Hg2Zn3S4Te (R3m)
functional: LDA
computed band gap: 0.00 eV

Cd5Pb2S6Se (R3m)
functional: r²SCAN
computed band gap: 1.30 eV

C7H7ClN2S (P-1), at 2 GPa
functional: HSE06+D3
computed band gap: 4.36 eV

LiAlSe2 (R3m)
functional: PBE0
computed band gap: 2.39 eV
experimental value: LiAlSe2 (Pna21): band gap = 3.6 eV (powder, optical band gap)

LiTiRhPb (F-43m), on the lattice of LiZrRhPb
functional: DD-RSH-CAM
computed band gap: 1.06 eV

TiSe (Pnma), (001) plane strained biaxially by -3.6%
functional: GAM
computed band gap: 0.00 eV

ZrBi (P213)
functional: PBEsol
computed band gap: 0.00 eV

OsTlBr6 (R-3m), under uniaxial strain of +1.5% in the [11-20] direction
functional: r2SCANh
computed band gap: 1.40 eV

PtCu6Pb (P-6m2)
functional: AM05
computed band gap: 0.00 eV

RhTi4Al5 (P4/mmm)
functional: HSE06
computed band gap: 0.00 eV

NbMnPtAl (F-43m)
functional: HSE06
computed band gap: 0.00 eV

KAgO2 (Pmmm), (001)-plane biaxial strain: -3%, cell clamped out of plane
functional: PBEsol+D3
computed band gap: 0.82 eV

C4H3As3 (Pc)
functional: r2SCAN+D4
computed band gap: 2.02 eV

W8Al (Immm)
functional: LDA
computed band gap: 0.00 eV

Cd2Nb2O7 (C2/m)
functional: LDA
computed band gap: 3.21 eV

Sr4PBiS (I4mm), at 1 GPa
functional: HSEsol
computed band gap: 1.04 eV